Simulation summary

## NaCl-type gallium monotelluride, +6.75% [001]/[110] shear strain
r²SCAN results
remark: without LO-TO splitting
top optical phonon: 83 cm⁻¹
observed: unstrained GaTe (C2/m): highest zone-centre phonon 284 cm⁻¹ (Raman scattering)

## tetragonal RhNi2Ag3 [P4/mmm], keeping the RhNi2Zn3 lattice
r²SCAN results
net moment: 0.26 μB per atom

## orthorhombic Ba2CdAs2 [Cmc21]
OFR2 results
volume: 31.7 Å³ per atom
observed: volume 32.18 Å³/atom (150 K, diffraction)

## tetragonal TiNi2Cu [I-4m2]
r²SCAN results
resistivity at 300 K: 9.8 μΩ cm

## VWTaRu [F-43m]
MS2 results
energy of formation: -0.07 eV per atom

## β-copper aluminum dioxide
HSE results
lattice constant a: 5.295 Å
lattice constant b: 6.444 Å
lattice constant c: 5.210 Å
density: 4.578 g/cm³
mean distance to the nearest neighbour: 1.835 Å
observed: CuAlO2 (rhombohedral, R-3m): density 5.104 g/cm³ (X-ray)

## MgTaPt2 [P4/mmm]
LDA results
density of states within about 0.4 eV of the Fermi level: 0.390 states/eV per atom

## ZnSiSb2 [I-42d], -0.5% biaxial strain in the (100) plane
SevenNet-0+D3(BJ) (machine-learned potential) results
volume: 27.1 Å³ per atom

## rhombohedral ordered Sn0.875Si0.125 [R3m], biaxially strained by +0.75% in the (11-20) plane
r²SCAN results
strain normal to the (11-20) plane: -0.445 %

## tetragonal Mg4AuCu3 [P4/mmm]
GGA-PBEsol results
lowest optical phonon at the zone centre (negative if imaginary): 44.82 cm⁻¹
resistivity from phonons at 300 K (in the basal plane): 5.332 μΩ cm
resistivity from phonons at 300 K (along c): 5.519 μΩ cm
electron-phonon coupling constant λ: 0.304
electrons' mean free path at 300 K: 18.16 nm

## trigonal InAl2NAs2 [P3m1], biaxially strained by +3% in the (0001) plane
vdW-DF3-opt2 results
energy relative to the unstrained cell: 17.64 meV/atom
mean in-plane stress, positive in tension: 4.479 GPa

## tetragonal SrGaAlS4 [P4/nbm], keeping the SrGaAlSe4 lattice
MS-PBEl results
theoretical band gap: 2.86 eV